When Sr2PbO4 in Pbam (+1.5% uniaxial strain along [100]) is calculated with GGA-PBEsol, the atomic volume is 15.6 Å^3/atom. As measured, unstrained Sr2PbO4 (Pbam) has a volume of 15.47 Å³/atom (diffraction). When AlNbO2Se2 in Cmmm is calculated with PET-OMat-S (machine-learned potential), the atomic volume is 15.9 Å^3/atom. We ran GGA-PBE on γ′-TaCo3 and found that its atomic volume is 12.1 Å^3/atom. In the lab, TaCo3 (Pm-3m) shows a volume of 12.36 Å³/atom (diffraction). When LaMn3Si2 in P6/mmm (spins ferromagnetic) is calculated with GGA-PBEsol, the atomic volume is 15.1 Å^3/atom. We ran PET-MAD-S 1.6 (machine-learned potential) on Sn3SeTe2 in P-3m1 and found that its atomic volume is 30.8 Å^3/atom. We ran PET-OMat-S+D3(BJ) (machine-learned potential) on Cd3SeTe2 in P3m1 and found that its atomic volume is 32.6 Å^3/atom. When 4H-SiC in P63mc (+0.75% biaxial strain in the (0001) plane) is calculated with Vashishta (force field), the atomic volume is 10.4 Å^3/atom. When unstrained SiC (R3m) is measured, the volume is 10.33 Å³/atom (diffraction). We ran r²SCAN on W2IrPt in Pmm2 (+1% uniaxial strain along [010]) and found that its atomic volume is 15.2 Å^3/atom. When CuInSn in Cm is calculated with LDA, the atomic volume is 20.4 Å^3/atom. When LaAuAl3 in I4mm (at 1.5 GPa) is calculated with MACE-MPA-0 (machine-learned potential), the atomic volume is 20.6 Å^3/atom. We ran PET-OMat-S (machine-learned potential) on ScGaO3 in C2/m and found that its atomic volume is 12.2 Å^3/atom. When BaCuSF in P4/nmm is calculated with PET-MAD-S 1.6 (machine-learned potential), the atomic volume is 18.9 Å^3/atom. We ran GGA-PBEsol on TaWCo6 in P4/mmm and found that its atomic volume is 11.4 Å^3/atom. We ran AM05 on Mn3Sn in P63/mmc (no spin) and found that its atomic volume is 12.8 Å^3/atom. We ran GGA-PBEsol on Mg2HgSe2S in Cmc21 and found that its atomic volume is 25.8 Å^3/atom. We ran LDA on AgBiSbI in R3m and found that its atomic volume is 29.4 Å^3/atom. We ran MACE-MPA-0 (machine-learned potential) on Sc2In2GaN5 in R3m (-0.5% biaxial strain in the (0001) plane) and found that its atomic volume is 11.7 Å^3/atom. When KMo2AgC2 in P-6m2 (+1.5% uniaxial strain along [0001]) is calculated with PW91, the atomic volume is 16.0 Å^3/atom. When La3Ti2N3O4 in I-4m2 is calculated with PET-OMat-S (machine-learned potential), the atomic volume is 13.5 Å^3/atom. We ran GGA-PBE on FeCoPt3Ni3 in Pmm2 and found that its atomic volume is 13.0 Å^3/atom. We ran MACE-MPA-0 (machine-learned potential) on 2H-BaMnO3 in P63/mmc (-1.5% biaxial strain in the (0001) plane) and found that its atomic volume is 14.1 Å^3/atom. Experimentally, unstrained BaMnO3 (P63/mmc) has a volume of 13.54 Å³/atom (diffraction). We ran GGA-PBE on Ag2CuSn in Pmm2 and found that its atomic volume is 18.3 Å^3/atom. We ran PET-OMAD-S+D3(BJ) (machine-learned potential) on AgCuS in Pnma (+1.5% uniaxial strain along [010]) (remark: doubtful: it relaxed to a cell whose proportions differ from the given one's by over 8%) and found that its atomic volume is 15.7 Å^3/atom. As measured, unstrained AgCuS (Pmc21) has a volume of 17.63 Å³/atom (120 K, diffraction). We ran PET-OMat-S (machine-learned potential) on Fe5Co3Pt2 in P4/mmm and found that its atomic volume is 12.5 Å^3/atom. When Mn3Ir in P63/mmc is calculated with GGA-PBEsol, the atomic volume is 11.3 Å^3/atom. When Zr4Mn2In5 in P2/m is calculated with GGA-PBE, the atomic volume is 21.1 Å^3/atom. When Co2Si in P63/mmc (at 10 GPa) is calculated with GGA-PBE, the atomic volume is 10.2 Å^3/atom. As measured, Co2Si (Pnma) at ambient pressure has a volume of 10.89 Å³/atom (diffraction). When B5AsSb4 in R3m is calculated with GGA-PBEsol, the atomic volume is 17.1 Å^3/atom. We ran PET-OMat-S (machine-learned potential) on Co2Ni2GeSi3 in Pm (+0.8% biaxial strain in the (001) plane) and found that its atomic volume is 12.4 Å^3/atom. We ran SevenNet-l3i5 (machine-learned potential) on NbN in Fm-3m and found that its atomic volume is 11.0 Å^3/atom. Measurements on it find a volume of 10.47 Å³/atom (diffraction). When Ba4Ta2O9 in P63/m (-2.4% biaxial strain in the (0001) plane) is calculated with GGA-PBEsol, the atomic volume is 17.0 Å^3/atom. When unstrained Ba4Ta2O9 (P63/m) is measured, the volume is 17.83 Å³/atom (diffraction). We ran GGA-PBEsol on TaNbW2 in C2/m (C2/m order with 67% unlike pairs) and found that its atomic volume is 16.5 Å^3/atom.